Computed values

- CdHgZn2Te4 (P-4m2), Sb substituting for Hg, 1 in 4: r2SCAN lattice constant a 4.475 Å, lattice constant c 12.98 Å, mean distance from the doped site to its 4 nearest neighbours 3.015 Å, change in volume per atom 2.103 %
- LaCr6S8 (R-3, No. 148): PBEsol lattice constant a 8.583 Å, lattice constant c 10.96 Å
- ordered FeGa0.25Al0.75 (Pmmm, No. 47): PBEsol lattice constant a 2.853 Å, lattice constant b 4.021 Å, lattice constant c 8.049 Å, density 6.726 g/cm³, mean distance to the nearest neighbour 2.447 Å, mean distance from Ga to its 8 nearest neighbours 2.455 Å
- LaW8C9 (R3m), far pair: r2SCAN lattice constant a 8.982 Å, lattice constant c 17.22 Å, shortest distance between the two La atoms 5.186 Å
- CsKO (C2/m, No. 12): PBEsol lattice constant a 13.37 Å, lattice constant b 4.104 Å, lattice constant c 6.995 Å, density 3.359 g/cm³, mean distance to the nearest neighbour 2.656 Å, β of the conventional cell 104.3 °
- BaSbAs (P3m1, No. 156): r2SCAN lattice constant a 4.859 Å, lattice constant c 4.815 Å
- CaHfPd6 (P4/mmm, No. 123), Ba on the Ca site (BaCa), 1 in 4: r2SCAN lattice constant a 4.062 Å, lattice constant c 8.142 Å, mean distance from the doped site to its 12 nearest neighbours 3.001 Å, change in volume per atom 2.078 %
- PbCd3Se3Te (Pmm2, No. 25): HSE06 lattice constant a 4.489 Å, lattice constant b 9.167 Å, lattice constant c 6.449 Å
- ordered BaMg2In0.5Ga1.5 (P-4m2, No. 115), Cd on the Mg site (CdMg) (site 2 of 3), 1 in 16: r2SCAN lattice constant a 4.784 Å, lattice constant c 11.74 Å, mean distance from the doped site to its 4 nearest neighbours 2.807 Å, change in volume per atom -0.311 %
- Ba2CrNbO6 (Fm-3m): r2SCAN (remark: not the ground state) lattice constant a 8.054 Å [experiment: a = 8.055 Å (powder, Rietveld refinement)]
- Pd2P (Fm-3m, No. 225): r2SCAN lattice constant a 5.691 Å
- YAlGeO5 (Pbam), Ga substituting for Al, 1 in 4: r2SCAN lattice constant a 7.257 Å, lattice constant b 8.364 Å, lattice constant c 5.638 Å, mean distance from the doped site to its 6 nearest neighbours 1.958 Å, change in volume per atom 1.028 %
- Ca2Pd3GaGe4 (P-4m2, No. 115): r2SCAN lattice constant a 4.170 Å, lattice constant c 10.85 Å
- 3R delafossite YCuO2, Si on the O site (SiO), 6.25% Si: HSE06 lattice constant a 3.548 Å, lattice constant c 17.04 Å, mean distance from the doped site to its nearest neighbour 2.184 Å, change in volume per atom 0.534 %
- Au5Cu, thin film exposing the (010) face, about 8 Å thick ({11-20} on the underlying hexagonal axes): PBEsol lattice constant a 4.671 Å, lattice constant b 14.40 Å, mean distance to the nearest neighbour 2.649 Å, height between the outermost atoms 7.201 Å
- FrRb2Ag3As2 (R-3m, No. 166), Se on the As site (SeAs), 1 in 8: r2SCAN lattice constant a 6.254 Å, lattice constant c 22.13 Å, mean distance from the doped site to its 3 nearest neighbours 2.634 Å, change in volume per atom -0.252 %
- MnFe2Sn (R-3m): PBEsol (remark: doubtful) lattice constant a 4.165 Å, lattice constant c 10.16 Å
- Zr3Se4 (C2/m, No. 12): r2SCAN lattice constant a 14.44 Å, lattice constant b 3.692 Å, lattice constant c 6.737 Å, density 6.124 g/cm³, mean distance to the nearest neighbour 2.705 Å, β of the conventional cell 117.1 °
- 6R-TaS2, Bi on the S site (BiS) (site 4 of 4), 1 in 16: r²SCAN+D3(BJ) lattice constant a 3.339 Å, lattice constant c 36.52 Å, mean distance from the doped site to its 3 nearest neighbours 2.964 Å, change in volume per atom 1.906 %
- ZrAuCu (P-6m2, No. 187), Pd on the Au site (PdAu), 16.7% Pd: r2SCAN lattice constant a 4.457 Å, lattice constant c 2.938 Å, mean distance from the doped site to its 11 nearest neighbours 2.832 Å, change in volume per atom -0.569 %
- MgTiPdIn (P4mm, No. 99), Ge on the In site (GeIn), 1 in 8: r2SCAN lattice constant a 3.094 Å, lattice constant c 7.508 Å, mean distance from the doped site to its 12 nearest neighbours 3.043 Å, change in volume per atom -1.089 %
- chalcopyrite AgGaS2, Te on the Ga site (TeGa), 1 in 8: r2SCAN lattice constant a 5.738 Å, lattice constant c 10.68 Å, mean distance from the doped site to its 4 nearest neighbours 2.679 Å, change in volume per atom 2.042 %
- β1-AlCu3, substitutional bismuth impurity at the aluminum site, dopant: Bi, 25%: r2SCAN lattice constant a 5.926 Å, mean distance from the doped site to its 8 nearest neighbours 2.706 Å, change in volume per atom 7.628 %
- MgY2Ga2 (P4/mbm, No. 127): r2SCAN lattice constant a 7.378 Å, lattice constant c 4.283 Å, density 4.866 g/cm³, mean distance to the nearest neighbour 2.819 Å, shortest distance between two atoms 2.575 Å